First-principles data

Crystal  Space group  System  measured  Functional  Remark  Result
tetragonal zirconium oxide  -  neutral zirconium self-interstitial, 24-atom supercell  -  GGA-PBE  -  largest displacement of a host atom 0.202 Å
Al1 As3 Ga5 N2 P1  Pm  -  -  GGA-PBEsol  -  G_H 46.70 GPa; E_VRH 119.6 GPa; max. Γ phonon freq. (computed cell) 513.1 cm^-1; mixing enthalpy with respect to Pm Ga₅AlP₃As₃ and Pm Ga₅AlN₃As₃ 67.33 meV per atom; Poisson's ratio (Hill) 0.281; empirical Vickers hardness estimate 7.052 GPa
Ge2 Ni1 Pd1  Pmn2₁  (100)-oriented surface, 7.0 Å thick film  -  r²SCAN  -  work function 4.59 eV
rock-salt aluminum arsenide  Fm-3m  -  -  DFT-LDA  -  electronic density of states near the Fermi level (within about 0.4 eV) 0.375 states/eV per atom
Ga3Te2Se  Cm  sheet, 1 layer  -  DFT-LDA  -  electron affinity χ 3.63 eV
wurtzite indium(III) antimonide  -  (11-20)-oriented surface, 9.4 Å thick film  -  PET-OMAD-S (machine-learned potential)  -  surface formation energy 0.38 J/m^2
Sr2SnBiP2  P4mm  -  -  MACE-MPA-0 (machine-learned potential)  -  bulk modulus 36 GPa
Ag1 I1 O4  I-42m  (100)-oriented surface, 10.4 Å thick film  -  RPBE  -  electron affinity χ 5.96 eV
MgTe  -  (10-10) film, about 7 Å thick  -  GGA-PBE  -  electron affinity χ 4.12 eV
orthorhombic barium disilicide  -  neutral vacant barium site (9-fold site), 24-atom supercell  undoped BaSi2 (Pnma): band gap 1.24 eV (diffuse reflectance)  HSE  doubtful: the moment doesn't fit the electron count, so bands are partly filled on this k-mesh  theoretical largest E_g near the Fermi energy 0.758 eV; theoretical highest occupied to lowest unoccupied eigenvalue gap 0.000 eV; net spin magnetic moment per cell 1 μB; highest spin moment of any atom 0.056 μB
N5 Ti2 Zr3  C2/m  (100)-oriented surface, 3.5 Å thick film  -  GGA-PBE  -  surface formation energy 1.82 J/m^2
Al1 N2 Sc1  C2/m  -  -  LAK  -  theoretical electronic band gap 1.45 eV
Nb1 S4 W1  P-6m2  neutral niobium on the tungsten site, 24-atom supercell  -  PBE+D3(BJ)  -  mean radial shift ⟨Δr⟩ of the defect's first neighbours (negative if inward) 0.028 Å; largest displacement of a host atom 0.030 Å
Nb1 P2 Ta1  P1  sulfur at the phosphorus position (site 3 of 4), 1 out of 12  -  GGA-PBEsol  -  theoretical highest occupied to lowest unoccupied eigenvalue gap 0.000 eV
GaAl2Sb3  Imm2  (010) surface, 6.6 Å film  -  HSE06@PBE  -  VBM depth below vacuum 5.03 eV
Pt1 Se4 Sn1  P2₁/m  nanosheet, layer count 2  -  HSE06@PBE  -  theoretical smallest valence-to-conduction band gap at the same k-point 1.400 eV
Cu2 Se1 Te1  P-6m2  (11-20)-oriented surface, 10.1 Å thick film  -  GGA-PBE  -  mean nearest-neighbour distance 2.469 Å; distance between the top and bottom atomic planes of the slab 9.643 Å; min. internuclear distance 2.331 Å
Pd1 Se1 Te1  P3m1  (11-20)-oriented surface, 7.8 Å thick film  -  PET-OMAD-S (machine-learned potential)  -  surface formation energy 0.82 J/m^2
CoNiCu  Imm2  (010) surface, 7.2 Å film  -  r²SCAN  -  work function 4.49 eV
B2 Ta1 Zr1  R-3m  (10-10)-oriented surface, 4.8 Å thick film  -  GGA-PBE  -  work function 4.43 eV
Al2 As1 Ga1 P2  Imm2  (010)-oriented surface, 17.6 Å thick film  -  GGA-PBE  -  theoretical smallest valence-to-conduction band gap at the same k-point 1.650 eV
As5 Ga3 In2  Cm  -  -  GGA-PBEsol  -  G_H 34.73 GPa; E_VRH 87.92 GPa; Poisson's ratio (Hill) 0.266; empirical Vickers hardness estimate 5.244 GPa; longitudinal sound speed in the polycrystalline material 4.472 km s⁻¹; transverse wave speed c_T in a polycrystalline solid 2.525 km s⁻¹
Fe1 La1 Si1  P4/nmm  -  -  LAK  -  electronic density of states near the Fermi level (within about 0.4 eV) 0.790 states/eV per atom
hexagonal titanium diboride  -  -  -  GGA-PBE  -  electronic density of states near the Fermi level (within about 0.4 eV) 0.135 states/eV per atom; free-carrier plasma energy averaged over all directions 3.672 eV; ab-plane unscreened plasma frequency 3.772 eV; c-axis Drude plasma frequency 3.463 eV; mean ρ_0 × λ over crystal directions 21.98 10⁻¹⁶ Ω m²; in-plane ρλ product 20.16 10⁻¹⁶ Ω m²
Cd2 Se1 Te1  R3m  (11-20)-oriented surface, 8.9 Å thick film  -  PET-OMat-S (machine-learned potential)  -  surface formation energy 0.19 J/m^2
Pb2 Se1 Sn1 Te2  P-3m1  (10-10)-oriented surface, 3.8 Å thick film  -  GGA-PBEsol  -  work function 4.06 eV
La2 Sb1  I4/mmm  (100)-oriented surface, 4.7 Å thick film  -  GGA-PBEsol  doubtful: it includes the strain energy of another functional's geometry  surface formation energy 1.03 J/m^2
titanium orthosilicate (TiSiO₄)  Cmmm  (010)-oriented surface, 12.6 Å thick film  -  vdW-DF-cx  -  surface formation energy 1.39 J/m^2
Fe1 Rh1 Sc1  Imma  -  -  MS2  -  electronic density of states near the Fermi level (within about 0.4 eV) 0.741 states/eV per atom; spin polarization ratio near the Fermi energy -7.18 %; highest spin moment of any atom 2.450 μB
copper chromium disulfide (CuCrS₂)  R3m  -  -  DFT-LDA  doubtful: it includes the strain energy of another functional's geometry  E_f -0.65 eV atom⁻¹
Ge1 S1 Se1  -  arsenic at the selenium position in a sheet, 1 out of 12  -  GGA-PBE  doubtful  net spin magnetic moment per cell 0.499 μB; highest spin moment of any atom 0.040 μB
ZrTi3O8  Cmmm  -  -  GGA-PBE  -  theoretical largest E_g near the Fermi energy 1.932 eV; theoretical highest occupied to lowest unoccupied eigenvalue gap 1.932 eV